Computed values

When XeC2O4F2 (C2/m, no. 12) is calculated with r2SCAN+D3(BJ), the B0 is 9 GPa.

We ran HSE06+D3(BJ) on C4H12F4O2S2Sn2 (P-1) (at 4.5 GPa) and found that its calculated VBM–CBM gap is 4.94 eV.

We ran r2SCAN-L on PtS2F2 (C2/m, no. 12) (at 3 GPa) and found that its electronic DOS in a window of about ±0.2 eV centered on the Fermi energy is 0.431 states/eV per atom.

We ran DFT (LDA) on Mn7Pb (Fm-3m, no. 225) (on the lattice of Mn7Ge) and found that its magnetization M is 2.06 Bohr magnetons per atom.

As measured, unstrained SrTaNO2 (perovskite, I4/mcm) has an optical gap of 2.1 eV (powder, 298 K, diffuse reflectance onset). We ran GW (G0W0@PBEsol) on SrTaNO2 (Ima2, no. 46) (-4.5% biaxial strain in the (001) plane, other dimensions held) and found that its calculated Eg (direct) is 2.004 eV.

Experimentally, Cu2FeSnS4 (P-42m) has a volume of 19.84 Å³/atom (diffraction). We ran DFT-PBEsol on Cu2FeSnS4 (Fmm2) and found that its average volume per atom is 19.0 Å³/atom.

We ran HISS+SOC on CuAuBi2Te6 (Cm, no. 8) (+1.6% uniaxial strain along [001]) (remark: doubtful: the gap is so narrow that the bands may be crossed or inverted) and found that its calculated VBM–CBM gap is 0.13 eV.

We ran r2SCAN+D3(BJ) on ZnGa2S4 (zinc gallium sulfide) (P-3m1, no. 164) (on the lattice of ZnIn2S4) and found that its effective mass of electrons is 0.23 m_e.

We ran DFT-HSE06 on In2Al4As5Bi (P3m1, no. 156) and found that its calculated Eg (direct) is 0.492 eV.

When IrRu (I41/amd) is calculated with DFT-PBEsol, the average volume per atom is 13.7 Å³/atom.

We ran DFT-r2SCAN on Mn2Cu3Ge (P6_3/mmc, no. 194) (remark: not the ground state) and found that its reflectance at 589 nm is 57.81 %, its 589 nm refractive index is 2.787, its imaginary refractive index (589 nm) is 3.476, its 193 nm refractive index is 1.417 and its imaginary refractive index (193 nm) is 1.970.

We ran optB88-vdW+SOC on Be5Fe (F-43m, no. 216) (+1.5% uniaxial strain along [001]) and found that its magnetization M is 0.23 Bohr magnetons per atom.

When MnPt5Ga4 (P4/mmm, no. 123) is calculated with BEEF-vdW, the magnetization M is 0.42 Bohr magnetons per atom.

We ran r2SCAN+D3(BJ) on C10H8N2 (P21/c) (+1% uniaxial strain along [001]) and found that its E_strained − E_unstrained is 0.009 meV/atom and its uniaxial stress σ (positive in tension) is 0.109 GPa.

When beta-krypton(II) fluoride (at 1 GPa) is calculated with HSE06+D3, the average volume per atom is 19.5 Å³/atom.

We ran DFT (LDA) on Y4P3Bi (Pm-3m) (at 1 GPa) and found that its average volume per atom is 23.3 Å³/atom.

We ran DFT-HSE06 on BaCa3Rh6Cu2 (R3m, no. 160) (-3.6% uniaxial strain along [0001], other dimensions held) and found that its electronic DOS in a window of about ±0.4 eV centered on the Fermi energy is 0.575 states/eV per atom, its E_strained − E_unstrained is 12.63 meV/atom and its uniaxial stress σ (positive in tension) is -6.579 GPa.

When Be4Mg2SeTe5 (Cm, no. 8) is calculated with PET-OMAD-S (machine-learned potential), the formation energy is -0.53 eV atom⁻¹.

We ran DFT-r2SCAN on Co6PtGe4 (P3m1, no. 156) (+1.5% biaxial strain in the (0001) plane) (remark: doubtful) and found that its E_strained − E_unstrained is 5.357 meV/atom and its direction-averaged in-plane stress σip (positive for tension) is 4.040 GPa.

When Hf4BC3 (Pm-3m, no. 221) is calculated with PET-MAD-S 1.6 (machine-learned potential), the formation energy is -0.94 eV atom⁻¹.

When Au3Ge (I4/mcm, no. 140) (at 9 GPa) is calculated with MS-B86bl, the calculated VBM–CBM gap is 0.00 eV.

We ran DFT-r2SCAN on VWMoMn (P4_2/mmc, no. 131) and found that its electronic DOS in a window of about ±0.4 eV centered on the Fermi energy is 0.497 states/eV per atom and its energy relative to the ordered F-43m structure is 9.030 meV/atom.

We ran DFT-r2SCAN on In4GaSb5 (R-3m, no. 166) and found that its formation energy is -0.03 eV atom⁻¹.

We ran GFN1-xTB (tight binding) on Ga3AlN4 (Cm, no. 8) and found that its average volume per atom is 12.8 Å³/atom.